According to TM, RuZr2HfN4 [I4/mmm] (remark: doubtful: it includes the strain energy of another functional's geometry) has an energy of formation of -1.30 eV/atom. At the r2SCAN level, NbLaBa2O6 [R-3] shows a volume of 16.2 Å³/atom. When NbLaBa2O6 (C2/m) is measured, the volume is 15.61 Å³/atom (300 K, diffraction). According to PBEsol, LaSr2SbO6 [C2/m] has a bulk modulus of 129 GPa. According to PBEsol, Pt4Nb [I4/m] has a density of states within about 0.2 eV of the Fermi level of 1.025 states/eV per atom, a shear modulus (Hill average) of 105.5 GPa, a Young's modulus (Hill average) of 281.1 GPa, an elastic constant C11 of 401.4 GPa, an elastic constant C12 of 205.7 GPa and an elastic constant C13 of 228.8 GPa. At the PBEsol level, ZnBaO2 [Cmcm] (+1% biaxial strain in the (010) plane) shows a lowest optical phonon at the zone centre (negative if imaginary) of 67.41 cm⁻¹, a mean lattice thermal conductivity at 300 K of 3.871 W/(m K) and a mean lattice thermal conductivity at 300 K with a single isotope of each element of 3.890 W/(m K). At the PBEsol level, AlGaIn3N5 [R3m] shows a volume of 13.6 Å³/atom. According to r2SCAN, ZnV4GeC2 [P-6m2] has an energy of formation of -0.50 eV/atom. At the optB86b-vdW level, TlLi2AsSe4 [I-42m] (on the lattice of Li2TlAsS4) shows a calculated smallest direct gap of 0.776 eV. According to GW (G0W0 from PBEsol), ZnO [P4_2/mnm] (+1.6% uniaxial strain along [001]) has a calculated smallest direct gap of 2.226 eV. In the lab, unstrained ZnO (P63mc) shows a band gap of 3.3 eV (298 K). According to PET-OMat-S (machine-learned potential), Hg3CdS3Te [Pmn2_1] has a volume of 29.1 Å³/atom. According to r2SCAN, Hf2CCd [R3m] (on the lattice of Hf2CSn) has a resistivity times mean free path, ρλ (in the basal plane) of 12.47 10⁻¹⁶ Ω m² and a resistivity times mean free path, ρλ (along c) of 29.72 10⁻¹⁶ Ω m². At the r2SCAN+D3(BJ) level, AlGaEu2 [R3m] (remark: doubtful: it relaxed to a cell whose proportions differ from the given one's by over 8%) shows an energy of formation of -0.40 eV/atom. At the r2SCAN level, SiC [Pnnm] shows a volume of 10.9 Å³/atom. When SiC (R3m) is measured, the volume is 10.33 Å³/atom (diffraction). According to HSE06, SrZnO2 [Cmcm] has a calculated smallest direct gap of 3.772 eV. Experiment gives SrZnO2 (Pnma) a band gap of 3.95 eV (nanostructure, optical absorption edge). At the r2SCAN level, TlKI2 [R3m] shows a static permittivity of 9.3. According to PBEsol, Rb2GeF4Br2 [I4/mmm] (+1.5% biaxial strain in the (100) plane) has an energy relative to the unstrained cell of 1.002 meV/atom and a mean in-plane stress, positive in tension of 0.419 GPa.